{"compound": "ScYCTe", "space_group": "P6_3mc", "method": "OFR2", "average volume per atom [Å3/atom]": 19.9}
{"compound": "Cu2SrGeS4", "space_group": "P3_221", "method": "PBEsol", "average volume per atom [Å3/atom]": 20.2, "measured": "Cu2SrGeS4 (P32): volume 20.81 Å³/atom (diffraction)"}
{"compound": "Sb4MnSe8", "space_group": "R-3m", "system": "+1.6% biaxial strain in the (0001) plane", "method": "SevenNet-l3i5 (machine-learned potential)", "average volume per atom [Å3/atom]": 27.4}
{"compound": "Li3Ge", "space_group": "Fm-3m", "method": "LDA", "average volume per atom [Å3/atom]": 14.1}
{"compound": "MgNi6Mn", "space_group": "P-6m2", "method": "PBEsol", "average volume per atom [Å3/atom]": 11.2}
{"compound": "Pb5SnSe6", "space_group": "P-3m1", "system": "+1% uniaxial strain along [0001]", "method": "PBEsol", "average volume per atom [Å3/atom]": 28.0}
{"compound": "VRh", "space_group": "P4/mmm", "method": "HISS", "average volume per atom [Å3/atom]": 13.1, "measured": "volume 13.58 Å³/atom (diffraction)"}
{"compound": "Pb2MgSTeSe", "space_group": "Cm", "method": "r²SCANh", "average volume per atom [Å3/atom]": 27.7}
{"compound": "Ca8InN4", "space_group": "R-3m", "method": "PET-OMat-S (machine-learned potential)", "average volume per atom [Å3/atom]": 26.8}
{"compound": "Cu3RuMg4", "space_group": "P4/mmm", "method": "LDA", "average volume per atom [Å3/atom]": 14.2}
{"compound": "NaCl-type cadmium telluride", "system": "uniaxial strain ∥ [001]: -0.8%", "method": "CHGNet 0.3.0 (machine-learned potential)", "average volume per atom [Å3/atom]": 28.9, "measured": "unstrained CdTe (F-43m): volume 34.01 Å³/atom (diffraction)"}
{"compound": "Co", "space_group": "I4/mmm", "method": "CHGNet 0.3.0 (machine-learned potential)", "average volume per atom [Å3/atom]": 11.0, "measured": "Co (Fm-3m): volume 11.17 Å³/atom (diffraction)"}
{"compound": "Al5GaP5N", "space_group": "P3m1", "method": "GFN1-xTB (tight binding)", "average volume per atom [Å3/atom]": 20.2}
{"compound": "AgW", "space_group": "Pm-3m", "system": "6 GPa", "method": "EAM (force field)", "average volume per atom [Å3/atom]": 16.1}
{"compound": "C10H4O2S4", "space_group": "P-1", "method": "rVV10", "average volume per atom [Å3/atom]": 12.7, "measured": "volume 12.97 Å³/atom (173 K, diffraction)"}
{"compound": "InAu2Fe", "space_group": "Pmmm", "system": "uniaxial strain ∥ [100]: -1.5%", "method": "r2SCAN", "average volume per atom [Å3/atom]": 17.2}
{"compound": "ordered W0.25Mo0.75Se2", "space_group": "P-6m2", "method": "GFN1-xTB (tight binding)", "remark": "doubtful: it relaxed to a cell whose proportions differ from the given one's by over 8%", "average volume per atom [Å3/atom]": 19.7}
{"compound": "Sc4C3", "space_group": "I-43d", "system": "(110) plane strained biaxially by -1.6%", "method": "PBEsol", "average volume per atom [Å3/atom]": 12.7}
{"compound": "Hf2ZrPbO8", "space_group": "P-42m", "method": "PET-OMat-S (machine-learned potential)", "average volume per atom [Å3/atom]": 11.7}
{"compound": "Hg2CdS2Se", "space_group": "R3m", "method": "r2SCAN", "average volume per atom [Å3/atom]": 27.1}
{"compound": "Ga4AuAgPt2", "space_group": "Pm", "method": "r²SCAN+SOC", "average volume per atom [Å3/atom]": 16.7}
{"compound": "gadolinium tantalate", "space_group": "I4_1/a", "method": "PBEsol", "average volume per atom [Å3/atom]": 12.5, "measured": "GdTaO4 (P2/c): volume 12.61 Å³/atom (diffraction)"}
{"compound": "lithium hexafluorohafnate", "space_group": "P-31m", "system": "9 GPa", "method": "PET-OMAD-S (machine-learned potential)", "average volume per atom [Å3/atom]": 9.8, "measured": "Li2HfF6 (P-31m) at ambient pressure: volume 11.06 Å³/atom (293 K, diffraction)"}
{"compound": "Ta2MoWSi2C6", "space_group": "Cm", "system": "+1.2% biaxial strain in the (001) plane", "method": "HISS", "average volume per atom [Å3/atom]": 12.3}